Computed values

| formula | theory | mean atomic volume [A^3/atom] | experiment |
|---|---|---|---|
| Cu3Au-type Pt3Sn | DFT (LDA) | 15.8 | volume 16.00 Å³/atom (diffraction) |